Simulation summary

[PBE+D3(BJ)] LiNaSiH₆(110) surface (F4̄3m, no. 216), 7.5-Å-thick slab: calculated minimum direct band gap = 1.729 eV
[HSE06@PBE] Pb₃SSeTe(112̄0) surface (P3m1, no. 156), 6.4-Å-thick slab: ionization potential = 4.68 eV
[r²SCAN] ThPd2Si2 (I4/mmm), (100) surface, 4.2 Å film: near-Fermi-level density of states (DOS, window half-width ≈ 0.2 eV) = 0.595 states/eV per atom
[PET-OMat-S (machine-learned potential)] Sn₂GeSi (P3m1, no. 156): C44 = 20.13 GPa
[LDA] GST124 (GeSb₂Te₄) (R3m, no. 160), 2D form, 1L (remark: doubtful): CBM depth below vacuum = 4.49 eV
[rev-vdW-DF2] SnSi₂(110) surface (Imma, no. 74), H-terminated 3.9 Å slab: CBM depth below vacuum = 2.67 eV
[mBJ] chalcopyrite CdGeP2 (I-42d): calculated largest energy gap near the Fermi level = 1.755 eV, calculated HOMO-LUMO energy gap ΔE_HL = 1.755 eV [measured: band gap 1.72 eV]
[GGA-PBEsol] Co₄NbTa (F4̄3m, no. 216), point defect Ta_Co×, 24-atom supercell: near-Fermi-level density of states (DOS, window half-width ≈ 0.4 eV) = 1.332 states/eV per atom
[GGA-PBE] beta-silicon nitride (P6₃/m, no. 176), point defect Nᵢ×, 28-atom supercell: maximum host-atom displacement = 0.805 angstrom
[PBE+D3(BJ)] Au₅Sb (R32, no. 155), point defect Pb_Sb, substituted fraction x = 1/4 (remark: doubtful: it includes the strain energy of another functional's geometry): ΔE_sub = -0.07 eV
[LDA] AlGaInN₃ (P3m1, no. 156): m_e* = 0.12 mₑ
[GGA-PBE] W₇Ti (P2/m, no. 10), point defect Ti_W× (site 2 of 4), 32-atom supercell: near-Fermi-level density of states (DOS, window half-width ≈ 0.4 eV) = 0.547 states/eV per atom
[PET-OMat-S+D3(BJ) (machine-learned potential)] Ga₄InAlSe₆, 2D form (remark: doubtful: the cell and its end members may not have kept one structure): mixing enthalpy ΔH_mix with respect to AlGa₅Se₆ and AlIn₅Se₆ in the same 2D structure = 3.762 meV atom⁻¹
[GGA-PBEsol] ilmenite-type lithium metaarsenate, point defect N_O, substituted fraction x = 1/24: net spin magnetic moment per cell = 0.999 μ_B, max. atomic spin moment m_s = 0.565 μ_B
[r²SCAN] K2S (Fm-3m): lattice parameter a = 7.409 angstrom, ρ = 1.801 g cm⁻³, mean nearest-neighbour (NN) spacing = 3.208 angstrom, min. internuclear distance = 3.208 angstrom [measured: a = 7.39 Å (fluorite, X-ray diffraction), density 1805 kg/m³ (287 K)]
[GLLB-SC] BN (P-6m2), sheet, 1 layer (remark: doubtful): m_e* = 0.56 mₑ